First-principles data

PBE0@PBE predicts that theta-Al2O3 [C2/m] has a theoretical band-gap energy of 7.00 eV. In the lab, Al2O3 (C2/m) shows a band gap of 7.4 eV (θ).
HSE06@PBE predicts that GaAlO3 [R32] has a theoretical widest band gap in the vicinity of the Fermi level of 5.849 eV and a theoretical gap between the highest occupied and lowest unoccupied levels of 5.849 eV. In experiments on GaAlO3 (alloy, R-3c), the band gap is 6.45 eV (film, XPS energy-loss onset).